First-principles data

formula	symmetry	theory	remark	ΔEf [eV atom⁻¹]	experimental value
chalcopyrite cadmium germanium diarsenide	I-42d, #122	rev-vdW-DF2	-	-0.1	formation enthalpy -64.8 kJ/mol
tetragonal Cu2 O2 Sr1	I4_1/amd, #141	optB86b-vdW	-	-1.5	-
1T-nickel ditelluride	P-3m1, #164	HSE06+D3	D3 may have made this false	-0.4	formation enthalpy -21 kcal/mol (298 K)
monoclinic Cd1 Cs1 In1 Te3	C2/c, #15	DFT-LDA	it relaxed far from the starting structure	-0.6	-
C54 titanium disilicide	Fddd, #70	revPBE	-	-0.5	formation enthalpy -170 kJ/mol (give or take 0.029, by high-temperature calorimetry)
PtSe2	P-3m1	RPBE	it relaxed far from the starting structure	-0.4	-
tetragonal Cs2 Hg6 S7	P4_2nm, #102	HSE	-	-0.5	-
1:2 ordered perovskite barium magnesium niobium oxide	-	HSE06+D3	-	-3.1	-
tetragonal neodymium tetraboride	P4/mbm, #127	revPBE	-	-0.6	formation enthalpy -266 kJ/mol (give or take 0.016, at 298 K)
perovskite samarium orthochromite	-	PBE+D3	-	-2.8	-
tetragonal Co1 Sc2	I4/mcm, #140	MACE-MPA-0 (a learned potential that was trained on PBE), at its own relaxed structure and not DFT's	-	-0.3	formation enthalpy -80.2 kJ/mol (give or take 0.02, by direct synthesis calorimetry)
Ta2AlC MAX phase	P63/mmc	LAK	-	-0.6	-
β-ferrous selenide	P4/nmm, #129	BLYP	it relaxed far from the starting structure	-0.4	formation enthalpy -75.3 kJ/mol (298 K)
tetragonal Ba2 Cl2 Cu3 O4	I4/mmm, #139	r²SCANh	-	-1.8	-
KYbSiS4	P21	r²SCAN, corrected for spin-orbit coupling	-	-1.5	-
hexagonal trisodium antimonide	-	revPBE	-	-0.4	formation enthalpy -200 kJ/mol (298 K, thermochemical tables)
Ni2Mo3O8	P63mc	PBE+D3	D3 may have made this false	-1.5	-
gadolinium orthoaluminate perovskite	-	DFT-LDA	-	-3.7	formation enthalpy -1785 kJ/mol (perovskite, 298 K)
corundum-type dititanium trioxide	R-3c, #167	vdW-DF2	-	-3.2	formation enthalpy -1518 kJ/mol (298 K)
OsSb2	Pnnm	HSE06+D3	-	-0.2	formation enthalpy -22.2 kJ/mol (powder, high-temperature direct synthesis calorimetry)
orthorhombic barium nickel tetrafluoride	Cmc2_1, #36	revPBE	-	-2.7	-
rhombohedral B9 Ba1 Li1 O15	R-3c, #167	HSE	-	-2.6	-
orthorhombic lanthanum tritelluride	Cmcm, #63	r²SCAN	-	-1.2	-
CsYHgSe3	Cmcm	vdW-DF3-opt2	-	-1.3	-